Calculated properties

IrNi5Cu2Al8 (Cmmm, no. 65), +1.2% strain applied along the [100] axis
functional: PBEsol
largest Ni–ligand distance in the first coordination shell: 2.522 angstrom
mean ε_trans: -0.531 %

ZrGe4SiN8 (R3m)
functional: PET-OMAD-S (machine-learned potential)
softest optical mode frequency at q = 0 (negative if unstable): 145.8 cm-1

ScSi2NbO8 (I-4m2, no. 119), (110)-plane biaxial strain: -1.2%
functional: MACE-MPA-0 (machine-learned potential)
energy difference ΔE with respect to the unstrained lattice: 3.127 meV atom⁻¹
average in-plane stress (tensile positive): -3.873 GPa

indium monosulfide, two-dimensional crystal
functional: AM05
IP: 6.32 eV

ordered Zr0.5Hf0.5Ge (Pmmn, no. 59)
functional: PET-MAD-S 1.6 (machine-learned potential)
formation enthalpy: -0.52 eV per atom

ordered Sn0.125Si0.875 (P-43m, no. 215), ε = +1.5% along [110], all other strain components zero
functional: r2SCAN
avg. NN distance rNN: 2.404 angstrom
smallest first-neighbour distance of silicon: 2.385 angstrom
largest Si–ligand distance in the first coordination shell: 2.543 angstrom

rutile GeO2 (P42/mnm)
functional: r2SCAN
remark: doubtful: it includes the strain energy of another functional's geometry
formation enthalpy: -1.85 eV per atom
experiment: formation enthalpy = -580.1 kJ/mol, or -2.004 eV/atom (298.15 K)

Ag5Pd3 (I4/mmm, no. 139)
functional: LDA
density of electronic states g(E) within roughly 0.2 eV on either side of the Fermi level: 0.365 states/eV per atom

KLaCr2O6 (P4/mmm, no. 123), at a pressure of 4 GPa
functional: LDA
calculated band gap Eg: 0.00 eV

Li2MgSnGe2 (R3m, no. 160), (0001)-plane biaxial strain: +0.8%
functional: PBE
perpendicular strain ε⊥ along the (0001) normal: -0.362 %

LaIn2BO6 (R32, no. 155), constrained to the LaGa2BO6 lattice
functional: PBE
avg. NN distance rNN: 1.794 angstrom
average distance from the In site to its 3 nearest neighbors: 2.033 angstrom

inverse spinel MgGa2O4 (Imma)
functional: PBE
volumetric mass density: 5.134 g/cc
avg. NN distance rNN: 1.935 angstrom
a-axis length: 5.897 angstrom
lattice parameter b: 5.984 angstrom
lattice parameter c: 8.350 angstrom
minimum nearest-neighbour distance for Ga: 1.882 angstrom
experiment: MgGa2O4 (spinel, Fd-3m): density = 5.298 g/cm³ (X-ray density)

K3FeSi2O7 (P63/mmc)
functional: PBE+U
formation enthalpy: -2.56 eV per atom

orthorhombic tridymite (silicon dioxide) (C222_1, no. 20)
functional: non-SCC DFTB (tight binding)
volume per atom: 13.9 Å³/atom
experiment: volume = 15.08 Å³/atom (diffraction)

ZrGeSi2O8 (Cmm2, no. 35)
functional: PBEsol
calculated band gap Eg: 2.41 eV

CoNiGeSi (P2_1, no. 4), -2.4% strain applied along the [100] axis
functional: PBE
largest Co–ligand distance in the first coordination shell: 2.927 angstrom
mean ε_trans: 0.862 %